Computed values

Q: What does rSCAN give for Mg2CdHf3N6 (P31m, No. 157) (remark: doubtful: it includes the strain energy of another functional's geometry)?
A: The energy of mixing from MgHfN2 and CdHfN2 in the P3m1 structure is -1.472 meV/atom.

Task: estimate the SOGGA result for Ir2Co3NiAl2 (Pmmm, No. 47).
Answer: net magnetic moment 0.63 μB per atom

Q: What does optB88-vdW give for AtCl3 (Cmc21)?
A: The volume is 31.2 Å³ per atom.

Task: estimate the SOGGA11 result for BaGaGe (P6_3/mmc, No. 194).
Answer: density of states within about 0.4 eV of the Fermi level 0.444 states/eV per atom

Task: estimate the r²SCAN result for the (110) surface of Cs2KNiF6 (Fm-3m, No. 225) (9.4 Å thick film).
Answer: mean distance to the nearest neighbour 2.179 Å, distance between the film's outermost nuclei 8.604 Å and shortest distance between two atoms 1.789 Å

Q: What does vdW-DF give for alpha-nickel molybdate?
A: The largest spin moment on one atom is 1.565 μB.
In the lab, it shows an ordered moment of 1.45 μB (for Ni, 1.5 K, neutron powder diffraction).

Task: estimate the DFT-LDA result for the Pt_Ru defect in TaRuCu (I4mm, No. 107) (1 of 9 replaced).
Answer: density of states within about 0.4 eV of the Fermi level 0.656 states/eV per atom

Q: What does HISS give for Zr3TiB2 (Cm, No. 8)?
A: The volume is 15.9 Å³ per atom.

Task: estimate the GGA-PBEsol result for the neutral V_Hf defect (site 1 of 5) in Hf12ZrAl3 (P4/mmm, No. 123) (32-atom supercell, elemental reference states).
Answer: formation energy 2.28 eV

Task: estimate the r²SCAN result for the Pb_As defect in BaLaNi2As2 (P-3m1, No. 164) (1 of 8 replaced).
Answer: substitution energy 2.21 eV

Task: estimate the GGA-PBEsol result for the (001) surface of Cs2IrOCl5 (Cmcm, No. 63) (17.3 Å thick film).
Answer: surface energy 0.08 J/m²

Q: What does HSE give for a (110) film of ScPt2In (about 7 Å thick, with Al for the outermost In) (remark: doubtful)?
A: The density of states within about 0.2 eV of the Fermi level is 0.297 states/eV per atom.

Q: What does HSE give for the (010) surface of LaMoO4 (C2/c, No. 15) (5.7 Å thick film) (remark: doubtful: it includes the strain energy of another functional's geometry)?
A: The surface energy is 0.80 J/m².

Task: estimate the GGA-PBEsol result for IrCuZnGa (I-4m2, No. 119).
Answer: elastic Debye temperature 310.8 K

Q: What does r²SCAN give for the Al_Si defect (4-fold site) in La2Pd4AgSi3 (P-4m2, No. 115) (1 of 12 replaced)?
A: The density of states within about 0.4 eV of the Fermi level is 0.549 states/eV per atom.

Task: estimate the HSE result for Mg substituting for Ti (next to 4 Ir, 4 Rh and 4 Ti) in Ti3IrRh2 (P4/mmm) (1 in 12) (remark: doubtful: it includes the strain energy of another functional's geometry).
Answer: substitution energy -0.01 eV